First-principles data

Cu2SeBr2 [Pmmm] was studied in LDA, where its electronic density of states near the Fermi level (within about 0.2 eV) equals 0.745 states/eV per atom.
Within GFN1-xTB (tight binding), In2PAs [P-4m2, tetragonal] ((001) plane strained biaxially by +2.25%) is found to have an atomic volume of 27.6 Å³/atom.
Within PBEsol, Cu2ZnSnS4 [I-4] (-3% uniaxial strain along [001]) is found to have a strain energy of 2.832 meV/atom and a uniaxial stress σ (positive in tension) of -1.477 GPa.
Experiment gives unstrained Ge (diamond type, Fd-3m) a highest zone-centre phonon of 301 cm⁻¹ (Raman scattering). 4H-Ge (under +3.38% shear between [1-100] and [0001]) was studied in Tersoff (force field) (remark: without LO-TO splitting), where its highest optical phonon frequency at Γ equals 337 cm^-1.
Sb2S2Te [I4/mmm, tetragonal] was studied in PBEsol, where its atomic volume equals 24.5 Å³/atom.
Within rev-vdW-DF2, BaSnO2 [P4mm] is found to have a m_e* of 0.42 mₑ.
ReTiSe4 [P-6m2, hexagonal] was studied in PBE (remark: doubtful: it includes the strain energy of another functional's geometry), where its ΔH_f equals -0.55 eV per atom.
W4Ta [Fmmm, orthorhombic] was studied in PBEsol, where its electronic density of states near the Fermi level (within about 0.2 eV) equals 0.393 states/eV per atom, its unscreened plasma energy averaged over polarisation directions equals 6.861 eV and its product of resistivity and electron mean free path, averaged over directions equals 9.384 10⁻¹⁶ Ω m².
Within r2SCAN, AlB2-type Zn2Sc (3 GPa) is found to have a lowest optical phonon frequency at Γ (imaginary shown as negative) of 122.1 cm^-1.
As measured, Si3N4 (Fd-3m) has a band gap of 4.8 eV (cubic spinel, powder, soft X-ray absorption and emission spectroscopy). gamma-Si3N4 was studied in B3LYP, where its calculated smallest direct gap equals 5.353 eV.
Ag3CuAl8 [C222] was studied in r2SCAN, where its atomic volume equals 16.6 Å³/atom.
NiTeO4 [P2_1/c, monoclinic] was studied in PBE+U, where its net spin moment equals 0.00 μB per atom.
Within LDA, WTiSSe3 [P3m1] (+2% biaxial strain in the (0001) plane) is found to have an electronic density of states near the Fermi level (within about 0.2 eV) of 0.224 states/eV per atom, a strain energy of 10.32 meV/atom and a direction-averaged in-plane stress σ_ip (positive for tension) of 4.132 GPa.
WMo3S5Se3 [Cm] was studied in PBE (remark: doubtful), where its m_e* equals 0.56 mₑ.
BeBr2 [Ibam] was studied in HSE06@PBE, where its calculated smallest direct gap equals 6.640 eV.
Within r2SCAN, Ni2CoFe [F-43m, cubic] is found to have a ΔH_f of -0.03 eV per atom.
Within PBEsol, ZnCdMg2Se4 [Pm, monoclinic] (remark: without LO-TO splitting) is found to have a highest optical phonon frequency at Γ of 306 cm^-1.
Within PBEsol, AuLi3H4O4 [Cm, monoclinic] is found to have a ΔH_f of -1.30 eV per atom.
GaB2As3 [Imm2, orthorhombic] (+1% (001) biaxial strain, out-of-plane dimension fixed) was studied in PBE, where its mean nearest-neighbour distance equals 2.165 angstrom, its shortest B–neighbor distance in the first coordination shell equals 2.116 angstrom and its largest B–ligand distance in the first coordination shell equals 2.167 angstrom.
As measured, CdF2 (Fm-3m) has an electron mass of 0.4 m_e. fluorite CdF2 [Fm-3m, cubic] was studied in rSCAN, where its m_e* equals 0.39 mₑ.
Within LDA, NbVC2 [P-6m2, hexagonal] (15 GPa) is found to have an atomic volume of 9.6 Å³/atom.
WTa7C6Si2 [Cm, monoclinic] (uniaxial strain ε = +1.6% along [001]) was studied in LDA, where its electronic density of states near the Fermi level (within about 0.4 eV) equals 0.396 states/eV per atom.
BC8 Si was studied in PBEsol, where its total energy with respect to the diamond structure equals 119.5 meV/atom.
FeNi [Fmmm, orthorhombic] was studied in PBEsol, where its largest Fe–ligand distance in the first coordination shell equals 2.646 angstrom.